Simulation summary

When Cd4As2Br3 in Pa-3 is calculated with PBE+D3, the lattice parameter along the a axis is 12.648 Å. In experiments on Cd4As2Br3 (Pa-3), a = 12.625 Å (150 K, diffraction).
When CdI2-type magnesium iodide is calculated with LAK, the formation energy per atom is -1.11 eV per atom. Experimentally, it has a formation enthalpy of -364 kJ/mol (298 K).
We ran r2SCAN+D3 on AuEuSb in P6_3/mmc and found that its formation energy per atom is -1.00 eV per atom.
When Cu3N in Pm-3m is calculated with AM05 (remark: the highest polar mode's), the zone-center TO phonon frequency is 671 1/cm.
We ran r2SCANh on galenobismutite (Bi2PbS4) (remark: it relaxed far from the starting structure) and found that its calculated min. direct gap is 1.87 eV.
When CuFeS2 (copper iron sulfide) in I-42d is calculated with MS2, the spin moment at the Fe site is 3.29 Bohr magnetons. In experiments on it, the ordered moment is 3.85 μB (chalcopyrite, tetragonal, for Fe, powder neutron diffraction).
When Nb2K4S11 in Pca2_1 is calculated with HSE, the calculated VBM–CBM gap is 2.33 eV.
When B2 RuSc is calculated with optB86b-vdW, the atomic volume is 16.1 Å³/atom. Experimentally, it has a volume of 16.43 Å³/atom (diffraction).